Calculated properties

When Al3PAs2 in P3m1 is calculated with GFN1-xTB (tight binding), the average volume per atom is 21 Å^3/atom.

When Ta2O5(010) in Cmmm (19.7 Å film) is calculated with DFT (PBE), the electron affinity is 4.7 eV. Experiment gives Ta2O5 (phase not stated) an electron affinity of 3.3 eV.

We ran DFT (PBEsol) on a (100) film of Au5Ag (about 14 Å thick ({111} on the underlying cubic axes), with Pt for the outermost Au) and found that its WF is 6.0 eV.

When ordered NbS1.5Se0.5 in P3m1 is calculated with GFN1-xTB (tight binding), the density of electronic states g(E) within roughly 0.4 eV on either side of the Fermi level is 1.022 states/eV per atom.

We ran DFT (PBEsol) on AlYGe(010) in Cmcm (15.5 Å film) and found that its computed electronic band gap is 0.0 eV.

We ran DFT (PBE) on the (11-20) face of nickeline (NiAs) in P63/mmc (9.1 Å film) and found that its surface energy is 0.9 J/m².

We ran PBE0@PBE on the (001) surface of monoclinic ZrO2 in P21/c (5.2 Å film) and found that its valence band maximum below the vacuum level is 8.7 eV.

We ran DFT (PBE) on a substitutional chlorine impurity at the selenium site (site 2 of 3) in ordered Cd0.25Zn0.75Se0.75Te0.25 in Pmm2 (1 in 12) and found that its unit cell dimension a is 4.239 angstrom, its lattice constant b is 4.231 angstrom, its cell parameter along the c axis is 12.02 angstrom, its average distance from the dopant site to its 4 nearest neighbors is 2.763 angstrom and its lattice volume change on a per-atom basis is 1.587 %.

We ran PET-OMat-S (machine-learned potential) on In substituting for Ag in AgAl in R-3m (1 in 16) and found that its ΔE_sub is 0.5 eV.

We ran DFT (PBE) on ZrGeO4 in P21/c and found that its formation enthalpy is -2.4 eV atom⁻¹.

When α-AlAgO2(11-20) (7.3 Å film) is calculated with HSE06@PBE, the valence band maximum below the vacuum level is 6.3 eV.

We ran r2SCAN meta-GGA on a (110) film of ZrSi2 (about 7 Å thick) (remark: doubtful) and found that its density of electronic states g(E) within roughly 0.2 eV on either side of the Fermi level is 0.349 states/eV per atom.

When Ge3C in R3m is calculated with LAK, the density of electronic states g(E) within roughly 0.4 eV on either side of the Fermi level is 0.084 states/eV per atom.

When wurtzite AlSb(11-20) (8.7 Å film) is calculated with WC, the valence band maximum below the vacuum level is 5.0 eV. In the lab, AlSb (F-43m) shows an ionisation energy of 5.2 eV.

When ordered In0.5AlGa0.5O3 in R3 is calculated with MACE-MPA-0 (machine-learned potential), the Hill-averaged shear modulus GH is 94.74 GPa, the aggregate Young's modulus Y (VRH) is 244.7 GPa, the elastic stiffness c11 is 355.3 GPa, the elastic stiffness c12 is 155.9 GPa, the elastic stiffness c13 is 108.5 GPa and the elastic stiffness c33 is 312.8 GPa.

We ran DFT (PBEsol) on a neutral Hg-on-Mg antisite in Hg2MgTe3 in P3m1 (24-atom cell) and found that its mean outward relaxation of the nearest neighbours around the defect is 0.031 angstrom and its largest displacement magnitude among host-lattice atoms is 0.051 angstrom.

We ran HSE06@PBE on the (10-11) surface of LuInO3 in R-3 (9.2 Å film) and found that its computed electronic band gap is 3.3 eV.

We ran r2SCAN meta-GGA on a sheet of GeTe and found that its valence band maximum below the vacuum level is 4.3 eV.

When hexagonal close-packed Re is calculated with DFT (PBE), the unit cell dimension a is 2.774 angstrom and the cell parameter along the c axis is 4.481 angstrom. Measurements on it find a = 2.761, c = 4.458 Å (hcp, 293 K).

When Sn2PbBaO6 in Pmm2 is calculated with DFT (PBEsol), the formation enthalpy is -1.8 eV atom⁻¹.

When the neutral molybdenum vacancy in molybdenite (MoS2) in P63/mmc (24-atom cell, S-rich) is calculated with DFT-LDA (remark: doubtful: it includes the strain energy of another functional's geometry), the defect formation energy is 3.9 eV.

We ran HSE06 hybrid DFT on SnSi2Ge3(010) in Cm (6.1 Å film, hydrogen-capped) and found that its computed direct band gap is 2.132 eV.

When a neutral sulfur-on-molybdenum antisite defect (site 2 of 3) in Mo3TaS8 in Pmm2 (24-atom cell) is calculated with PBE+D3(BJ), the mean outward relaxation of the nearest neighbours around the defect is 0.040 angstrom and the largest displacement magnitude among host-lattice atoms is 0.066 angstrom.

We ran r2SCAN+SOC on Os4Cs2O11N in C2 (middle pair) (remark: doubtful: it includes the strain energy of another functional's geometry) and found that its defect–defect interaction energy (negative if attractive) is 0.064 eV.

When Bi substituting for Cd in Cu2CdSiSe4 in I-4 (1 in 4) is calculated with PBE+D3 (remark: doubtful: it includes the strain energy of another functional's geometry), the ΔE_sub is 2.3 eV.

We ran PET-OMat-S (machine-learned potential) on Sn2AuNi(11-20) in P-3m1 (4.2 Å film) and found that its surface energy is 0.7 J/m².

When the (111) surface of L12 MnPt3 in Pm-3m (4.5 Å film) is calculated with DFT (PBEsol) (remark: doubtful: it includes the strain energy of another functional's geometry), the surface energy is 2.1 J/m².

When Al2Ba3Si2(100) in Immm (4.3 Å film) is calculated with DFT (PBE), the WF is 2.4 eV.

We ran WC on PdAu2AgCu2Sn2 in Pm and found that its formation enthalpy is -0.1 eV atom⁻¹.

We ran DFT (PBE) on a sheet of ZrSe2 in P63/mmc (5 layers) and found that its computed electronic band gap is 0.0 eV. When ZrSe2 (P-3m1) is measured, the band gap is 1.1 eV (film, doped, 1 layer, 300 K, ARPES).

When VScSr2O6(100) in I4/m (11.1 Å film) is calculated with DFT-LDA, the valence band maximum below the vacuum level is 6.1 eV.

We ran DFT (PBE) on a neutral gallium-on-arsenic antisite defect in GaAs (54-atom cell) and found that its mean outward relaxation of the nearest neighbours around the defect is -0.013 angstrom and its largest displacement magnitude among host-lattice atoms is 0.013 angstrom.